{"formula": "monoclinic antimony trisulfide", "sg": "P2_1/m", "xc": "r2SCAN+D3(BJ)", "formation energy from the elements [eV/atom]": -0.32, "experiment": "Sb2S3 (Pnma): formation enthalpy = -151.7 kJ/mol (298 K, EMF of concentration cells)"}
{"formula": "YTe", "sg": "P-6m2", "xc": "SCAN", "formation energy from the elements [eV/atom]": -1.44}
{"formula": "tetragonal MgSc3Cu2", "sg": "P4/mmm", "xc": "r²SCAN", "formation energy from the elements [eV/atom]": -0.21}
{"formula": "orthorhombic YInS3", "sg": "Cmc2_1", "xc": "r²SCAN", "remark": "doubtful: it includes the strain energy of another functional's geometry", "formation energy from the elements [eV/atom]": -1.56}